{"formula": "BaAg2Ga", "sg": "R-3m", "xc": "vdW-DF-C09", "atomic volume [Å^3/atom]": 25.3}
{"formula": "Ba2LaBiO6", "sg": "C2/m", "xc": "mBJ", "calculated minimum vertical band gap [eV]": 3.046, "measured": "optical gap 1.77 eV (monoclinic double perovskite, powder, diffuse reflectance)"}
{"formula": "SrCaZnP2", "sg": "Cmc21", "case": "-2% equibiaxial strain in (001)", "xc": "r²SCAN", "E_strained − E_unstrained [meV/atom]": 7.163, "average of the two in-plane principal stresses (tension taken as positive) [GPa]": -2.469}
{"formula": "TaSe2", "sg": "Fmm2", "case": "-2% biaxial strain in the (010) plane", "xc": "DFT-LDA", "electronic density of states near the Fermi level (within about 0.2 eV) [states/eV per atom]": 0.817, "mean Fermi velocity ⟨vF⟩ [10⁵ m/s]": 2.635}
{"formula": "Sc2MnC2", "sg": "C2/m", "xc": "GGA-PBEsol", "atomic volume [Å^3/atom]": 12.8}
{"formula": "InMgTiCl6", "sg": "P312", "xc": "optB86b-vdW", "calculated band-gap energy [eV]": 0.00}
{"formula": "Co2OS", "sg": "I-42d", "xc": "PET-MAD-S 1.6 (machine-learned potential)", "remark": "not the ground state; doubtful: it relaxed to a cell whose proportions differ from the given one's by over 8%", "lowest Γ-point phonon frequency excluding acoustic modes (imaginary reported as negative) [1/cm]": -62.00}
{"formula": "tantalum disulfide (TaS2)", "sg": "R3m", "case": "at p = 6 GPa", "xc": "BEEF-vdW", "electronic density of states near the Fermi level (within about 0.2 eV) [states/eV per atom]": 0.756, "mean Fermi velocity ⟨vF⟩ [10⁵ m/s]": 2.729, "Hill shear modulus [GPa]": 45.33, "E_Hill [GPa]": 115.5, "single-crystal elastic constant C11 [GPa]": 227.8, "single-crystal elastic constant C12 [GPa]": 80.34}
{"formula": "HfVO4", "sg": "I-4m2", "xc": "r²SCAN", "electronic density of states near the Fermi level (within about 0.2 eV) [states/eV per atom]": 0.568, "spin polarization near EF [%]": 100, "maximum local spin moment [μ_B]": 1.084}
{"formula": "C5H5Br5", "sg": "P21/c", "xc": "r2SCAN+D3(BJ)", "remark": "without LO-TO splitting", "highest optical phonon frequency at Γ [1/cm]": 3155}
{"formula": "Ca2FeMoO6", "sg": "Fm-3m", "xc": "GGA-PBEsol", "atomic volume [Å^3/atom]": 11.7, "measured": "Ca2FeMoO6 (P21/c): volume 11.52 Å³/atom (diffraction)"}
{"formula": "copper germanium selenide (Cu2GeSe3)", "sg": "Cc", "case": "applied [100]–[010] shear of +1.2%", "xc": "PET-OMat-S (machine-learned potential)", "E_strained − E_unstrained [meV/atom]": 0.275, "shear component of the stress tensor [GPa]": 0.332}